Calculated properties

GFN1-xTB (tight binding) gives SnSiGe₂ (#156) (-0.75% biaxial strain parallel to (0001)) a strain-induced change in total energy of 0.842 meV per atom and an average in-plane stress (σxx + σyy)/2 (tensile > 0) of -0.753 GPa.

PBE+D3(BJ) predicts that HfCl4 (P2/c) (remark: doubtful) has a hole conductivity effective mass (directional harmonic mean) of 1.775 m_0.

PBE+D3(BJ) gives RbAlPBr (Cc) (+1.5% biaxial strain in the (100) plane) a V/N of 31.4 Å3/atom.

DFT (PBE) predicts that BaSrZrSnO6 (P4/mmm) has a computed band gap of 1.25 eV.

PET-OMat-S (machine-learned potential) gives 4H-metallic silver a V/N of 17.8 Å3/atom. Experimentally, it has a volume of 18.04 Å³/atom (diffraction).

DFT (PBE) predicts that CdZnSSe (Pmm2) (+0.8% biaxial strain in the (001) plane) has a hole conductivity effective mass (directional harmonic mean) of 0.243 m_0, a strain-induced change in total energy of 0.457 meV per atom and an average in-plane stress (σxx + σyy)/2 (tensile > 0) of 0.459 GPa.

DFT (PBE) gives NbWO5 (Pm) (at 12 GPa) a V/N of 12.7 Å3/atom.

GFN1-xTB (tight binding) predicts that GeSi₂N₄ (#74) (+1.6% biaxial (001) strain at constant perpendicular cell length) (remark: without LO-TO splitting) has a top zone-centre optical mode of 707 cm^-1.